{"compound": "Hg6S5Se", "space_group": "P3m1", "method": "PBE", "remark": "doubtful", "formation energy [eV per atom]": -0.19}
{"compound": "GaAl2Br9", "space_group": "P-3m1", "method": "PET-MAD-S 1.6 (machine-learned potential)", "formation energy [eV per atom]": -0.89}
{"compound": "SrGaSnH", "space_group": "P3m1", "method": "LDA", "formation energy [eV per atom]": -0.56}
{"compound": "ordered Hf0.25Zr0.25Ti0.5O2", "space_group": "Pmm2", "method": "PBEsol", "formation energy [eV per atom]": -3.28}
{"compound": "InGaSe2", "space_group": "P63mc", "method": "PBE+D3(BJ)", "formation energy [eV per atom]": -0.49}
{"compound": "Cl4CuFe", "space_group": "Cmmm", "method": "PBEsol", "formation energy [eV per atom]": -0.68}
{"compound": "S8TaW3", "space_group": "P-6m2", "method": "optB88-vdW", "formation energy [eV per atom]": -1.10}
{"compound": "NiTi2", "space_group": "Fm-3m", "method": "r²SCAN", "formation energy [eV per atom]": 0.06, "experiment": "NiTi2 (Fd-3m): formation enthalpy -75.9 kJ/mol, or -0.2622 eV/atom (solution calorimetry in liquid Al)"}
{"compound": "PbGeNAs", "space_group": "P3m1", "method": "PBE", "formation energy [eV per atom]": 0.22}
{"compound": "NbP (niobium phosphide)", "space_group": "P63/mmc", "system": "started as wurtzite", "method": "PBEsol", "formation energy [eV per atom]": -0.59}
{"compound": "C4HfNbTa2", "space_group": "I4/mmm", "method": "PBEsol", "formation energy [eV per atom]": -0.77}
{"compound": "CSi7", "space_group": "R3", "method": "r2SCAN+rVV10", "remark": "doubtful: it includes the strain energy of another functional's geometry", "formation energy [eV per atom]": 0.30}
{"compound": "Fe2LiO4Sc", "space_group": "P4/mmm", "method": "AM05", "remark": "doubtful: it includes the strain energy of another functional's geometry", "formation energy [eV per atom]": -1.80}
{"compound": "O2TiW", "space_group": "P-6", "method": "LDA", "remark": "doubtful: it includes the strain energy of another functional's geometry", "formation energy [eV per atom]": -1.73}
{"compound": "Co6Ge6Sc", "space_group": "P6/mmm", "method": "PBE", "formation energy [eV per atom]": -0.35}
{"compound": "ordered Mg0.75Hg0.25Te", "space_group": "R3m", "method": "MACE-MPA-0 (machine-learned potential)", "formation energy [eV per atom]": -0.72}
{"compound": "HfTi4V2N7", "space_group": "R3m", "method": "PBEsol", "remark": "doubtful: it includes the strain energy of another functional's geometry", "formation energy [eV per atom]": -1.93}
{"compound": "Si6TaTiV", "space_group": "P2", "method": "SevenNet-l3i5 (machine-learned potential)", "formation energy [eV per atom]": -0.50}
{"compound": "HfWO5", "space_group": "I4mm", "method": "PBEsol", "formation energy [eV per atom]": -2.59}
{"compound": "Co8Fe2MnPt", "space_group": "Pmm2", "method": "PET-OMat-S (machine-learned potential)", "formation energy [eV per atom]": -0.01}
{"compound": "rock salt tantalum carbide", "space_group": "Fm-3m", "method": "SevenNet-l3i5 (machine-learned potential)", "formation energy [eV per atom]": -0.63, "experiment": "formation enthalpy -146.5 kJ/mol (298 K)"}
{"compound": "Ag3AlCu3Sn", "space_group": "Pm", "method": "PBE", "formation energy [eV per atom]": 0.00}
{"compound": "B4CoFePd2", "space_group": "Pm", "method": "r²SCAN", "remark": "doubtful: it includes the strain energy of another functional's geometry", "formation energy [eV per atom]": -0.09}
{"compound": "AlBNP", "space_group": "P3m1", "method": "PET-OMat-S (machine-learned potential)", "remark": "doubtful: it includes the strain energy of another functional's geometry", "formation energy [eV per atom]": -0.36}
{"compound": "Al4MgO8Sn", "space_group": "C2/m", "method": "PBEsol", "formation energy [eV per atom]": -2.51}
{"compound": "C5Si3W2", "space_group": "I-4m2", "method": "r²SCAN", "formation energy [eV per atom]": 0.12}
{"compound": "ordered KTa0.5Nb0.5O3", "space_group": "R3m", "method": "PBE", "remark": "doubtful: it includes the strain energy of another functional's geometry", "formation energy [eV per atom]": -2.57}
{"compound": "cubic germanium monosulfide", "space_group": "Fm-3m", "method": "LDA", "formation energy [eV per atom]": -0.36, "experiment": "GeS (Pnma): formation enthalpy -69 kJ/mol (298 K)"}
{"compound": "As4Cu4Sn", "space_group": "P-43m", "method": "PBE", "formation energy [eV per atom]": 0.16}
{"compound": "Al2Fe15Y2", "space_group": "R-3m", "method": "PBE", "formation energy [eV per atom]": -0.10}
{"compound": "GeTe", "space_group": "Pnma", "method": "PET-OMAD-S (machine-learned potential)", "remark": "doubtful: it includes the strain energy of another functional's geometry", "formation energy [eV per atom]": -0.05, "experiment": "GeTe (R3m): formation enthalpy -33.4 kJ/mol (298 K)"}
{"compound": "Ge2NiRu", "space_group": "P21", "method": "PBE", "remark": "doubtful: it includes the strain energy of another functional's geometry", "formation energy [eV per atom]": -0.25}